PBEsol+D3 predicts that AuAgRb2Cl5F in Fmm2 has a volume of 25 Å3/atom.
r2SCAN meta-GGA predicts that V2MgO4 in Cmcm (remark: not the ground state; doubtful) has a volume of 10 Å3/atom. In the lab, V2MgO4 (Fd-3m) shows a volume of 10.66 Å³/atom (diffraction).
HSE06+D3 gives C5H10N2Te2 in C2/c a volume of 11 Å3/atom.
DFT (PBEsol) predicts that ZnMg4SeTe4 in Cm (under biaxial strain of +1.5% in the (001) plane) has a volume of 31 Å3/atom.
PET-MAD-S 1.6 (machine-learned potential) predicts that Zn2SnCdTe4 in I-4 (under biaxial strain of -0.75% in the (001) plane) has a volume of 34 Å3/atom.
DFT (PBEsol) predicts that SiSe2 (silicon(IV) selenide) in P2_1/c (-1% strain applied along the [010] axis) has a volume of 25 Å3/atom. In the lab, unstrained SiSe2 (Ibam) shows a volume of 28.28 Å³/atom (diffraction).
DFT (PBEsol) predicts that Al2Ta5Ti in P-4m2 has a volume of 17 Å3/atom.
r2SCAN meta-GGA gives AgIr7 in Fm-3m a volume of 14 Å3/atom.
rev-vdW-DF2 gives 3R-tantalum(IV) selenide in R3m (8 GPa) a volume of 20 Å3/atom. Experiment gives TaSe2 (P63/mmc) at ambient pressure a volume of 21.58 Å³/atom (diffraction).
r2SCAN meta-GGA gives CuLa2Ba in R-3m a volume of 39 Å3/atom.
PET-OMAD-S (machine-learned potential) predicts that Ag2Au5Mg in I4/mmm (under biaxial strain of +0.75% in the (100) plane) has a volume of 17 Å3/atom.
N12 predicts that Ni8W in I4/mmm (-1.2% strain applied along the [100] axis) has a volume of 11 Å3/atom.
r2SCAN meta-GGA gives GaIn3N2Sb2 in Pm a volume of 21 Å3/atom.
r2SCAN meta-GGA gives La2Pt3Ag3 in Amm2 (+3.6% biaxial strain in the (001) plane) a volume of 22 Å3/atom.
r2SCAN meta-GGA gives Mo2NiCuAl6 in Amm2 a volume of 14 Å3/atom.
rev-vdW-DF2 gives MoCu2Te4 in I-42m a volume of 27 Å3/atom.
rVV10 gives phenanthrene (C14H10) (6 GPa) (remark: doubtful: the cell isn't fully relaxed) a volume of 8 Å3/atom. Experiment gives C14H10 (P21) at ambient pressure a volume of 10.09 Å³/atom (diffraction).
PBEsol+D3(BJ) predicts that PbGaKS4 in I-4 has a volume of 27 Å3/atom.
HSE06 hybrid DFT gives LaAuZnAs2 in P3m1 a volume of 23 Å3/atom.
r2SCAN meta-GGA gives Au5Zn in P-62m a volume of 17 Å3/atom.
DFT (PBEsol) gives InAl2PtSr3Ge2 in Amm2 a volume of 23 Å3/atom.
PET-OMat-S (machine-learned potential) gives MnAl in P4/mmm (remark: not the ground state; doubtful: it relaxed to a cell whose proportions differ from the given one's by over 8%) a volume of 13 Å3/atom.
r2SCAN meta-GGA gives LuTiZr6 in P-6m2 a volume of 23 Å3/atom.
r2SCAN meta-GGA gives W3Ge4 in I4/mmm a volume of 15 Å3/atom.
r2SCAN meta-GGA gives TlYbS2 in P63/mmc a volume of 25 Å3/atom.
HSE06 hybrid DFT predicts that NiPd2Si4 in C2/m (-0.8% strain applied along the [100] axis) has a volume of 15 Å3/atom.
MS-PBEl gives wolframite-type manganese(II) molybdate a volume of 12 Å3/atom. As measured, MnMoO4 (C2/m) has a volume of 14.23 Å³/atom (diffraction).
r2SCAN+D3(BJ)-ATM predicts that ZnS in P3m1 (at 4 GPa) has a volume of 19 Å3/atom. Experimentally, ZnS (8-layer polytype, P63mc) at ambient pressure has a volume of 19.71 Å³/atom (diffraction).
r2SCAN meta-GGA gives Ga2Sc4O in I4/mmm a volume of 19 Å3/atom.
DFT (PBEsol) predicts that AlB6P7 in R3 has a volume of 13 Å3/atom.
rev-vdW-DF2 gives AgCN (silver(I) cyanide) in R3m (under biaxial strain of -1% in the (11-20) plane) a volume of 18 Å3/atom.
r2SCAN meta-GGA gives HgGe2SnTe4 in Cmmm a volume of 28 Å3/atom.